DFT results

[PBE+D3(BJ)] pilsenite (Bi₄Te₃), neutral nitrogen interstitial, tellurium-rich, 28 atoms/cell: E_f = 2.53 eV
[DFT-PBEsol] scandium indium nitride ScInN₂ in P-4m2, no. 115 (remark: doubtful: it includes the strain energy of another functional's geometry): mixing energy relative to ScN and InN in the F-43m structure = 5.843 meV/atom
[DFT (LDA)] BrClMgNa₄Te₂ in I4mm, no. 107: one-third of the trace of the high-frequency dielectric tensor = 4.859
[HSE06@PBE] cristobalite-type germanium(IV) oxide (001) in P4₁2₁2, no. 92, 11.0 Å thick film: calculated minimum direct band gap = 3.658 eV; vs experiment: bulk GeO2 (rutile, P42/mnm): band gap = 4.68 eV (10 K, optical absorption)
[DFT-PBE] TiNbAlC in P63mc, (11-20) surface, 6.2 Å film: mean nearest-neighbor separation = 2.225 angstrom, geometric slab thickness excluding atomic radii = 4.577 angstrom, shortest interatomic distance d_min = 2.017 angstrom
[PBE+D3(BJ)] SSe₃TaW in P3m1, no. 156, neutral selenium-on-sulfur antisite, 24-atom cell, μi = μi(pure element): E_f = 0.45 eV
[DFT-r2SCAN] Ge3Si3N8 in R-3m, neutral Ge-on-Si antisite (4-fold site), 28-atom cell, from the pure elements: E_f = 2.12 eV
[PBE+SOC] NbS₂Se₂W, nanosheet, at an in-plane biaxial strain of +1.6% (remark: doubtful): workfunction = 5.44 eV